Simulation summary

At the r²SCAN level, orthorhombic NbRu3P2 (Pmc2_1, orthorhombic) shows an Im ε_inter at ħω = 0.5 eV of 32, an Im ε_inter at ħω = 0.75 eV of 27, an Im ε_inter at ħω = 1 eV of 27, an Im ε_inter at ħω = 1.25 eV of 32, an Im ε_inter at ħω = 1.5 eV of 39 and an Im ε_inter at ħω = 2 eV of 32.
According to r²SCAN, Cu5Ga2Al (I4/mmm) has a plasma frequency of 7.97 eV, an rms electron group velocity at E_F of 12.2 ×10⁵ m/s, a ρ_0λ product of 9.70 ×10⁻¹⁶ Ω m², a smallest principal plasma frequency of 7.84 eV, a largest principal value of ω_p of 8.03 eV and a ρλ product along the best axis of 9.48 ×10⁻¹⁶ Ω m².
At the r²SCAN level, Y4ZnS2 (Cmcm) shows a V/N of 24.2 Å³ per atom.
At the r²SCAN+U+rVV10 level, C3H11MnNO8P2 (P-1) shows a magnitude of e²qQ/h at the Mn site of 21.4 MHz and a highest nuclear quadrupole resonance frequency of manganese of 5.73 MHz.
According to r²SCAN, orthorhombic germanium monoxide (P2_12_12_1, orthorhombic) has a B_0 of 30 GPa.
According to r²SCAN, monoclinic Al2Ge2O7 (C2/m, monoclinic) has a valence-band separation E_v1 − E_v2 of 0.03 eV.
According to r²SCAN+rVV10, monoclinic Na2UTi2Te6 (C2/m, monoclinic) has a local magnetic moment on U of 2.31 Bohr magnetons and a local magnetic moment on Ti of 0.90 Bohr magnetons.
According to r²SCAN, tetragonal Sc3MgAl12 (P4/mmm, tetragonal) has a stiffness coefficient c11 of 176 GPa, a stiffness coefficient c12 of 47.9 GPa, a stiffness coefficient c13 of 45.5 GPa, a stiffness coefficient c33 of 171 GPa, a stiffness coefficient c44 of 62.3 GPa and a stiffness coefficient c66 of 70.6 GPa.
At the r²SCAN level, tetragonal CaRuRhC2 (I-4m2, tetragonal) shows an Im ε_inter at ħω = 3 eV of 11 and an Im ε_inter at ħω = 5 eV of 8.6.
According to r²SCAN, tetragonal Y3Zn2Al (P4/mmm, tetragonal) has a ⟨ε_2^inter⟩ (800–2500 nm) of 17.
At the r²SCAN level, orthorhombic TaW2MoB4 (Pmm2, orthorhombic) shows a CIELAB lightness of 79, a CIELAB red-green coordinate a* of 0.00, a b* coordinate in CIELAB colour space of 4 and a CIE 1976 a,b chroma of 4.
At the r²SCAN+rVV10 level, orthorhombic indium monofluoride (Pbcm, orthorhombic) shows a Pugh's ratio B/G of 2.23, a longitudinal wave velocity of 2.40 km/s, a S-wave velocity V_S of 1.27 km/s, an average speed of sound of 1.42 km/s, a Debye temperature of 159 K and a κ_L,min of 0.39 W/m·K.
At the r²SCAN+rVV10 level, ZnAlSn2As4 (I-42m) shows a B_0 of 58 GPa.
According to r²SCAN, tetragonal Ca2ThSi8O20 (I422, tetragonal) has an O 2p electron count per atom (filled states) of 5.2 and an occupied O 2p band center relative to the valence band maximum of -2.59 eV.
At the r²SCAN level, tetragonal Mg2TiRh3 (P4/mmm, tetragonal) shows a B_0 of 150 GPa.
According to r²SCAN+rVV10, SrYCuTeS2 (Cmcm) (remark: elastically unstable) has a ρ of 4.70 g/cm^3.
According to HSE06, hexagonal molybdenum diselenide (P-6m2, hexagonal) has a calculated energy band gap of 1.80 eV. In experiments on MoSe2 (P-6m2), the optical gap is 1.64 eV (film, 1 layer, 12 K, micro-photoluminescence).
At the r²SCAN+rVV10 level, monoclinic RaSn2Cl6 (C2/m, monoclinic) shows a CB effective mass m_n* within the layers of 0.42 m₀, an electron DOS mass m_de of 1.9 m₀, an effective density of states in the conduction band at 300 K of 6.5e+19 cm^-3, an E_CB2 − E_CB1 of 0.36 eV, a m_h of 1.8 m₀ and an in-plane hole effective mass of 1.7 m₀.
According to r²SCAN, tetragonal Ti2CrAu (P4/mmm, tetragonal) has a density of states at the Fermi energy of 0.81 per eV per atom.
According to r²SCAN, monoclinic Ca2N2At (C2/c, monoclinic) has an E_form of -0.99 eV/atom.
According to r²SCAN+rVV10, tetragonal CaMnC (P4/nmm, tetragonal) has a stiffness coefficient c11 of 189 GPa, a stiffness coefficient c12 of 57.7 GPa, a stiffness coefficient c13 of 20.4 GPa, a stiffness coefficient c33 of 108 GPa, a stiffness coefficient c44 of 20.1 GPa and a stiffness coefficient c66 of 104 GPa.
At the r²SCAN level, orthorhombic VPd5Au2 (Pbam, orthorhombic) shows a local magnetic moment on V of 1.89 Bohr magnetons.
According to r²SCAN+rVV10, Cs3LaAc2S6 (C2/m) has a stiffness coefficient c11 of 73.2 GPa, a stiffness coefficient c12 of 23.7 GPa, a stiffness coefficient c13 of 24.6 GPa, a stiffness coefficient c22 of 73.2 GPa, a stiffness coefficient c23 of 24.7 GPa and a stiffness coefficient c33 of 63.4 GPa.
At the r²SCAN level, orthorhombic Sr2Pd2Au (Immm, orthorhombic) shows a closest Pd–Pd contact distance of 2.75 angstrom, a Pd–Au nearest-neighbor distance of 2.78 angstrom and a Sr–Pd nearest-neighbor distance of 3.08 angstrom.
According to r²SCAN, hexagonal CaNi3Al2 (P6/mmm, hexagonal) has a Re(ε) at 633 nm of -10 and an imaginary relative permittivity (2nk) at 633 nm of 8.5.
According to r²SCAN+rVV10, monoclinic C13H9F4I2NOS (P2_1, monoclinic) has a V/N of 12.8 Å³ per atom.
According to r²SCAN+rVV10, rhombohedral VBSe3 (R-3, rhombohedral) has a local magnetic moment on V of 1.38 Bohr magnetons and a local magnetic moment on Se of -0.08 Bohr magnetons.
At the r²SCAN level, monoclinic Ba2Ni2Al (C2/c, monoclinic) shows a density of states at the Fermi energy of 0.55 per eV per atom.
At the r²SCAN shifted to the HSE06 gap level, monoclinic MnSn3S6 (P2_1/m, monoclinic) shows a calculated absorption threshold measured from the band-gap energy of 0.11 eV, a direct optical absorption onset E_onset at 10 μm⁻¹ of 1.84 eV, a direct absorption coefficient at 589 nm of 14 per μm and an ideal PCE at 0.5 μm absorber thickness (direct transitions only) of 29.5 %.
According to r²SCAN, rhombohedral Tl2Zn3RuF12 (R-3m, rhombohedral) has a Ru–F nearest-neighbor distance of 1.92 angstrom, a Zn–F nearest-neighbor distance of 1.97 angstrom and a Tl–F nearest-neighbor distance of 2.83 angstrom.
According to r²SCAN, orthorhombic Pd3Cu2Au7 (Fmmm, orthorhombic) has an Im ε_inter at ħω = 0.5 eV of 34, an Im ε_inter at ħω = 0.75 eV of 10, an Im ε_inter at ħω = 1 eV of 8.8, an Im ε_inter at ħω = 1.25 eV of 14, an Im ε_inter at ħω = 1.5 eV of 15 and an Im ε_inter at ħω = 2 eV of 13.
According to r²SCAN, tetragonal Mg4P2O (I4/mmm, tetragonal) has a mean atoms-in-molecules (AIM) basin volume for Mg of 5.6 Å3, a mean atoms-in-molecules (AIM) basin volume for P of 35.8 Å3 and a mean atoms-in-molecules (AIM) basin volume for O of 14.5 Å3.